orthorhombic Ca2LaAl3 [No. 63] / DFT (PBE) / volumetric mass density: 2.93 g cm⁻³ / energy above the convex hull of competing phases: 65 meV atom⁻¹ / cohesive energy: 3.33 eV atom⁻¹ / total DOS at the Fermi energy: 0.64 per eV per atom
Hf3Ir3Ge2 [Cmcm] / DFT (PBE) / total magnetic moment per atom: 0.00 μB/atom
RbMnBr3 [Pm-3m] / r2SCAN+U+rVV10 / theoretical smallest direct gap: 3.64 eV
ZnCr2F6 [P21/c] / hybrid DFT (HSE06) / theoretical band gap: 3.35 eV
rhombohedral TiNbN2 [No. 166] / DFT (r2SCAN) / E_f: -1.54 eV atom⁻¹
monoclinic NaBiHf2O6 [No. 7] / DFT (r2SCAN) / volumetric mass density: 8.49 g cm⁻³ / energy above the convex hull of competing phases: 14 meV atom⁻¹ / cohesive energy: 6.18 eV atom⁻¹
hexagonal cesium germanium chloride [No. 186] / HSEsol / theoretical smallest direct gap: 4.71 eV / volumetric mass density: 3.00 g cm⁻³ / energy above the convex hull of competing phases: 30 meV atom⁻¹ [measured: CsGeCl3 (hexagonal): density 3.15 g/cm³ (298 K)]
orthorhombic Y2CuO4 [No. 64] / DFT (r2SCAN) / mean atomic volume: 12.5 Å^3/atom
trigonal Eu2TeBr2 [No. 164] / r2SCAN+rVV10 / total magnetic moment per atom: 2.80 μB/atom
trigonal CuInAs2S6 [No. 159] / r2SCAN+rVV10 / total magnetic moment per atom: 0.00 μB/atom
cubic Mn6CuZnC2 [No. 225] / DFT (r2SCAN) / total magnetic moment per atom: 2.00 μB/atom
tetragonal ErIrGe3 [No. 107] / DFT (PBE) (remark: 4f levels left out) / theoretical band gap: 0.00 eV
orthorhombic thallium tetrafluoroaluminate [No. 63] / DFT (r2SCAN) / total magnetic moment per atom: 0.00 μB/atom
triclinic S2O3Br3 [No. 1] / r2SCAN+D4 / total magnetic moment per atom: 0.00 μB/atom
tetragonal CrReO4 [No. 109] / r2SCAN+U (remark: the magnetic order is undecided) / largest local moment: 2.33 μ_B / Js: 0.19 T / Fermi-level spin polarization magnitude: 100 % / energy by which FM order is favored over the best competing order: -16.5 meV per magnetic atom [measured: CrReO4 (C2/m): ordered moment 1.91 μB (for Cr, 2 K, neutron powder diffraction)]
tetragonal OsOCl3 [No. 136] / r2SCAN+rVV10 / theoretical smallest direct gap: 0.34 eV
orthorhombic metavanadic acid [No. 19] / r2SCAN+rVV10 / total magnetic moment per atom: 0.00 μB/atom
zinc oxide / DFT (r2SCAN) / ε_elec from r2SCAN: 4.37 [measured: electronic permittivity 3.75 (wurtzite)]
hexagonal lithium hydride [No. 194] / DFT (PBE) / volumetric mass density: 0.71 g cm⁻³ / cohesive energy: 2.33 eV atom⁻¹ [measured: LiH (Fm-3m): cohesive energy 112.1 kcal/mol (atomization energy per formula unit); LiH (rock salt, Fm-3m): density 0.77 g/cm³ (X-ray density)]
tetragonal ThMn2Si2 [No. 139], double counting: fixed, kelvin: 600 / PBEsol+DMFT at 600 K with a fixed double counting / magnetic-ion contribution to the states at the poorer edge of the DMFT gap (0 if there is no gap or a wide band sets it): 0.0 %
monoclinic KLiMnO2 [No. 12] / DFT (r2SCAN) / theoretical smallest direct gap: 1.97 eV
YBi2O4Cl [P4/mmm] / DFT (r2SCAN) / volumetric mass density: 7.52 g cm⁻³ / energy above the convex hull of competing phases: -86 meV atom⁻¹ / cohesive energy: 4.90 eV atom⁻¹
MnFeO3 [C2] / a study of an altermagnet's splitting in HSE06 (with r2SCAN+U's k-mesh correction) (remark: from a coarse k-mesh) / average altermagnetic spin splitting (HSE06): 0.058 eV
tetragonal Na2ZnWO5 [No. 129] / DFT (r2SCAN) / E_f: -2.10 eV atom⁻¹
tetragonal Mg3Co2H12 [No. 115] / DFT (r2SCAN) / volumetric mass density: 2.66 g cm⁻³ / energy above the convex hull of competing phases: -45 meV atom⁻¹ / cohesive energy: 2.76 eV atom⁻¹
BeVO2 [P3m1] / r2SCAN+U / largest local moment: 1.98 μ_B / Js: 0.00 T / energy by which FM order is favored over the best competing order: -326 meV per magnetic atom
tetragonal gallium antimonate [No. 109] / HSEsol / mean atomic volume: 10.5 Å^3/atom
hexagonal TiTaBe2B2 [No. 194] / DFT (r2SCAN) / shear modulus μ: 207.7 GPa / modulus of elasticity: 472 GPa
TlPdSb2O8 [P-1] / a learned potential, on a structure that the potential relaxed and DFT didn't / MLIP-relaxed volume (no DFT relaxation): 11.83 Å^3/atom / MLIP formation energy (MLIP-relaxed structure, no DFT relaxation): -1.163 eV atom⁻¹ / machine-learned force field energy above the hull of competing phases (MLFF-optimised geometry, not optimised by DFT): 41 meV atom⁻¹
monoclinic Te2S7 [No. 5] / r2SCAN+rVV10 / theoretical band gap: 1.47 eV
CuAu-ordered silver indium selenide / r2SCAN+rVV10 / total magnetic moment per atom: 0.00 μB/atom
tetragonal Pb4Fe5O11 [No. 82] / r2SCAN+U / volumetric mass density: 6.93 g cm⁻³ / energy above the convex hull of competing phases: 145 meV atom⁻¹